First-principles data

GGA-PBEsol predicts that TaW6Mo (P2/m, monoclinic) (-2% biaxial strain in the (001) plane) has an electronic density of states near the Fermi level (within about 0.2 eV) of 0.412 states/eV per atom, an energy relative to the unstrained structure of 20.60 meV per atom and a ⟨σ∥⟩ (tension positive) of -10.90 GPa. Experimentally, SnSSe (alloy, P-3m1) has a band gap of 1.59 eV (nanostructure, diffuse reflectance). GLLB-SC predicts that Janus SnSSe (P3m1) has a calculated Eg of 1.54 eV.